formula, space group, case, measured, method, remark, result
Co2AlGe2, P-3m1, -, -, DFT (LDA), -, lowest zone-center optical phonon frequency (negative if imaginary) 155.1 cm-1
Rb2Ag2SeTe, "P-6m2, hexagonal", -, -, PET-OMAD-S (machine-learned potential), -, lowest zone-center optical phonon frequency (negative if imaginary) 38.44 cm-1
InGeGaTe3, "I4mm, tetragonal", -, -, SCAN+rVV10, -, heat of formation -0.16 eV atom⁻¹
Fe3CoNi2, "Pmmm, orthorhombic", -, -, PBEsol+DMFT, -, largest long-lived d-shell local moment in the paramagnetic state 2.058 μB; largest instantaneous d-electron local moment 2.489 μB
MnIr2, Cmmm, +1.2% uniaxial strain along [010], -, DFT-HSE06, -, calculated E_gap 0.00 eV
HfTi3P2, "I4mm, tetragonal", -, -, DFT-PBEsol, -, heat of formation -1.17 eV atom⁻¹
thallium arsenic selenide (Tl3AsSe3), "R3m, rhombohedral", at 0.5 GPa, Tl3AsSe3 (R3m) at ambient pressure: volume 28.50 Å³/atom (diffraction), DFT-r2SCAN, -, volume 29.4 Å^3/atom
Fe2CoGe, P4/mmm, +1% biaxial strain in the (100) plane, -, DFT-PBEsol, -, DOS within ~0.2 eV of EF 0.853 states/eV per atom; mean Fermi velocity ⟨vF⟩ 1.906 10⁵ m/s; spin polarization P close to the Fermi level -58.21 %; highest spin moment of any atom 2.310 μB; energy difference ΔE with respect to the unstrained lattice 0.529 meV/atom; average in-plane stress (tensile positive) 0.808 GPa
Ga5PAs4, I-4, -, -, DFT-PBEsol, -, volume 22.1 Å^3/atom
barium lead oxide (BaPbO3), "R3m, rhombohedral", -, BaPbO3 (C2/m): volume 15.47 Å³/atom (diffraction), OFR2, -, volume 15.8 Å^3/atom
InAl3AsSb3, "R3m, rhombohedral", -, -, DFT-HSE06, -, conduction-band effective mass 0.10 m_0
Hf3ZrPd6Ag2, "I4mm, tetragonal", -, -, SevenNet-0 (machine-learned potential), -, polycrystalline shear modulus in the Voigt-Reuss-Hill approximation 27.42 GPa; modulus of elasticity (Hill average) 77.48 GPa; maximum phonon frequency at Γ (simulation cell) 179.6 cm-1; enthalpy of mixing ΔH_mix from the P4mm end members Hf2Pd3Ag and Zr2Pd3Ag -4.327 meV/atom; polycrystalline Poisson's ratio ν (Hill average) 0.413; longitudinal sound velocity vl (polycrystalline) 3.989 km s⁻¹
CaSn2Te3, "Immm, orthorhombic", -, -, DFT-PBEsol, -, Debye temperature from elastic constants 219.5 K
Zn2Mg2SeTe3, "R3m, rhombohedral", +2% uniaxial strain along [11-20], -, DFT-HSE06, -, calculated minimum direct band gap 2.319 eV; energy difference ΔE with respect to the unstrained lattice 1.920 meV/atom; uniaxial tensile stress (negative in compression) 1.034 GPa
trigonal barium silicide, -, +5.4% shear strain between [0001] and [1-100], -, GAM, doubtful, energy difference ΔE with respect to the unstrained lattice 11.32 meV/atom; tangential stress 2.704 GPa
HfTaNi4Si4, "Cmmm, orthorhombic", at 5 GPa, -, DFT-r2SCAN, without LO-TO splitting, maximum zone-center phonon frequency (no LO-TO splitting) 567 cm-1
W2IrCu, Cmmm, -, -, DFT-PBEsol, -, volume 14.2 Å^3/atom
TiGa2Al, "I-4m2, tetragonal", -, -, DFT-HSE06, -, elastic stiffness coefficient c13 47.67 GPa; elastic stiffness coefficient c33 229.0 GPa; elastic stiffness coefficient c44 88.33 GPa; polycrystalline Poisson's ratio ν (Hill average) 0.192; longitudinal sound velocity vl (polycrystalline) 6.382 km s⁻¹; isotropic aggregate VS 3.941 km s⁻¹
Cd2Sn3O8, C2/m, -, -, DFT-PBEsol, -, volume 13.6 Å^3/atom
Zr2TiZn, "P4_2/mmc, tetragonal", -, -, DFT-PBEsol, -, room-temperature resistivity 44.9 μΩ·cm
Sr2HfPtO6, C2/m, -, -, r2SCAN+D3(BJ)-ATM, doubtful, conduction-band effective mass 0.49 m_0
strontium monoaluminate (SrAl2O4), "P2_1/m, monoclinic", -, -, DFT-PBEsol, -, density 4.407 g cm⁻³; average nearest-neighbour interatomic distance 1.974 Å; lattice constant a 5.623 Å; lattice parameter b 3.838 Å; unit-cell parameter c 7.316 Å; interaxial angle β in the conventional cell 101.1 deg
Zr6NiGa2, P-62m, at 2 GPa, -, DFT-r2SCAN, -, (V − V0)/V0 -1.694 %
Rb3WO3F3, R3, -, -, DFT-PBEsol, -, lowest zone-center optical phonon frequency (negative if imaginary) 57.85 cm-1